We ran RS-DDH on KCs4CuO2Se (P4/mmm) and found that its theoretical lowest direct bandgap is 2.984 eV.
We ran DFT (r2SCAN) on ordered Mg0.4Cd0.6Se (I-4m2) and found that its theoretical lowest direct bandgap is 1.797 eV.
We ran hybrid DFT (HSE06) on MgGa2Se2Te2 (C2) and found that its theoretical lowest direct bandgap is 2.335 eV.
We ran hybrid DFT (HSE06) on SnS2 (Pnnm) (on the lattice of PbS2) and found that its theoretical lowest direct bandgap is 1.152 eV. Measurements on unstrained SnS2 (P-3m1) find a smallest direct gap of 2.88 eV (optical measurement).
When LiBiSSe (R3m) is calculated with DFT-PBEsol, the theoretical lowest direct bandgap is 1.130 eV.
When Mg2Hg4Se5S (Cm) (+1.5% biaxial strain in the (100) plane, other dimensions held) is calculated with ωB97X, the theoretical lowest direct bandgap is 5.202 eV.
When CdZnTe2 (R3m) is calculated with GW (G₀W₀@r2SCAN), the theoretical lowest direct bandgap is 1.832 eV.
When silver arsenate (R3c) is calculated with MVS, the theoretical lowest direct bandgap is 0.712 eV. Experimentally, Ag3AsO4 (P-43n) has an optical gap of 1.55 eV (from a Tauc plot for direct transitions, at an unstated temperature, by diffuse reflectance, on a powder).